Within r2SCAN meta-GGA, ZrTaAg8 [Cmmm] is found to have an E_f of 0.11 eV/atom. the Ir-Ni-Ag-Pt compound IrNiAg₃Pt₂ [Cm, #8] was studied in r2SCAN meta-GGA, where its near-Fermi-level density of states (DOS, window half-width ≈ 0.2 eV) equals 0.689 states/eV per atom, its spin polarization near the Fermi level equals -33.41 % and its max. atomic spin moment ms equals 1.032 μB. Within PET-OMat-S (machine-learned potential), SnSi₅Ge₆ [P3m1, #156] is found to have a frequency of the lowest Γ-point optical mode (negative values denote imaginary frequencies) of 38.88 cm-1. the Mn-Rh compound MnRh₇ [Fm3̄m, #225] was studied in HSE06 hybrid DFT, where its net magnetic moment μ equals 0.02 μ_B/atom. GaAl₄P₄As [R3m, #160] (+3.6% shear strain between [0001] and [11-20]) was studied in TM (remark: doubtful: the cell isn't fully relaxed), where its computed band-gap energy equals 1.21 eV. the Ca-Cd compound Ca₅Cd [C2/m, #12] was studied in HSE06 hybrid DFT (remark: doubtful: it relaxed to a cell whose proportions differ from the given one's by over 8%), where its frequency of the lowest Γ-point optical mode (negative values denote imaginary frequencies) equals 42.69 cm-1. Within r2SCAN-L, AlB2-type molybdenum diboride (-1.5% biaxial strain in the (11-20) plane) is found to have an atomic volume of 8.6 Å^3/atom. As measured, unstrained MoB2 (P6/mmm) has a volume of 8.14 Å³/atom (diffraction). Within DFT (PBEsol), AuSbO₂ [R3̄m, #166] (-3% biaxial strain in the (0001) plane) is found to have an atomic volume of 16.5 Å^3/atom. the calcium zinc sulfide Ca₂ZnS₃ [P3̄m1, #164] was studied in WC (remark: without LO-TO splitting), where its highest optical phonon frequency at Γ equals 333 cm-1. Within r2SCAN meta-GGA, the calcium vanadium oxide CaV₄O₁₀ [Pmm2, #25] (spins alternating (100) planes) is found to have a density of 3.492 g cm⁻³ and an average nearest-neighbor distance of 1.776 Å. BaSP₂O₈ [C2/m, #12] was studied in MACE-MPA-0 (machine-learned potential), where its E_f equals -2.00 eV/atom. Within r2SCAN meta-GGA, the lanthanum indium mercury sulfide LaInHgS₃ [Cmcm, #63] is found to have a computed band-gap energy of 0.97 eV.